Crystal & Space group & System & Method & Remark & Result & measured \\
\hline
RuTa$_{2}$O$_{7}$F & Cmmm & for T = 600 K & r²SCAN & - & κ$_{L}$ along a 5.7 W/(m K); phonon thermal conductivity along b 6.2 W/(m K); κ$_{ph}$ ∥ c 9.1 W/(m K) & - \\
AgCuIn$_{2}$Se$_{4}$ & I$\bar{4}$ & - & r2SCAN+rVV10 & - & one-dimensional r.m.s. amplitude of vibration of silver atoms at 298 K 0.177 Å; one-dimensional r.m.s. amplitude of vibration of copper atoms at 298 K 0.153 Å; one-dimensional r.m.s. amplitude of vibration of indium atoms at 298 K 0.122 Å; one-dimensional r.m.s. amplitude of vibration of selenium atoms at 298 K 0.122 Å & - \\
MnGa$_{2}$MoO$_{6}$ & C2/c & for T = 300 K & r2SCAN+U & - & cutoff frequency for 50% of the phonon heat transport 64 cm^-1; cutoff frequency for 90% of the phonon heat transport 159 cm^-1 & - \\
Li3LaBi2 & P-3m1 & at 300 K & r²SCAN & - & median MFP of heat-carrying phonons 41 nm; median group velocity v$_{g}$ of the heat carriers 1.7 km s⁻¹; thermal-conductivity-weighted median phonon lifetime 23 ps & - \\
Cs$_{2}$CdTe$_{2}$ & Ibam & - & r2SCAN+rVV10 & - & Cs-projected mean phonon frequency 52 cm^-1; Cd-projected mean phonon frequency 96 cm^-1; Te-projected mean phonon frequency 81 cm^-1 & - \\
Na2BaSi2O6 & P21 & electrons & HSE06+SOC & - & Seebeck coefficient S at T = 900 K and doping concentration 1e+18 cm⁻³ -534 μV/K; Seebeck coefficient S at T = 900 K and doping concentration 1e+19 cm⁻³ -338 μV/K; Seebeck coefficient S at T = 900 K and doping concentration 1e+20 cm⁻³ -155 μV/K & - \\
LiCaAs & Pnma & at 600 K & r²SCAN & - & phonon thermal conductivity in the a direction inside one 100 nm grain 2.2 W/(m K); b-axis lattice thermal conductivity of a single 100 nm grain 2.5 W/(m K); intragrain lattice thermal conductivity along c for a grain size of 100 nm 1.7 W/(m K) & - \\
praseodymium oxyselenide (Pr$_{2}$O$_{2}$Se) & P$\bar{3}$m1 & for T = 600 K & r²SCAN & - & κ$_{L}$ 6.1 W/(m K); isotopically pure lattice thermal conductivity 6.2 W/(m K); lattice thermal conductivity at a crystallite size of 100 nm 4.5 W/(m K); lattice thermal diffusivity 3.1 mm²/s; volumetric heat capacity at constant volume 1.99 MJ/(m³ K); heat-capacity-weighted anharmonic linewidth (% of frequency) 3.1 & - \\
calcium metavanadate (CaV$_{2}$O$_{6}$) & C2/m & - & r²SCAN & without LO-TO splitting & highest phonon wavenumber at q = 0 (without LO–TO splitting) 937 cm^-1 & highest zone-centre phonon = 958 cm⁻¹ (powder, Raman spectroscopy) \\
samarium scandate (SmScO$_{3}$) & Pnma & for T = 600 K & r²SCAN & - & cubic anharmonic force as a percentage of the harmonic force at classical thermal displacements 20; 100 × τ$_{4ph}$⁻¹/τ$_{total}$⁻¹ for heat-carrying modes 21; percentage of lattice thermal conductivity from wave-like tunnelling 26 & - \\
vanadium mononitride (VN) & I4$_{1}$md & for T = 600 K & r²SCAN & - & κ$_{L}$ 55 W/(m K); isotopically pure lattice thermal conductivity 55 W/(m K); lattice thermal conductivity at a crystallite size of 100 nm 37 W/(m K); lattice thermal diffusivity 13 mm²/s; volumetric heat capacity at constant volume 4.36 MJ/(m³ K); heat-capacity-weighted anharmonic linewidth (% of frequency) 0.40 & - \\
germanium (Ge) & - & hole carriers & r2SCAN+SOC & The undoped crystal's own electrons and holes change the coefficient by 10 μV/K or more up to 10¹⁹ per cm³ at 600 K and up to 10¹⁹ at 900 K, and the second set's often at heavier doping and lower temperature too. Those values, of which some even have their sign reversed, hang on the gap, and on giving electrons and holes the same relaxation time. r2SCAN usually makes a gap too narrow. HSE06 gives these bands a gap of 0.69 eV & maximum PF/τ at 300 K with a Seebeck coefficient of at least 100 μV/K in magnitude 5.5 ×10¹⁰ W/(m K² s); maximum PF/τ at 600 K with a Seebeck coefficient of at least 100 μV/K in magnitude 26 ×10¹⁰ W/(m K² s) & - \\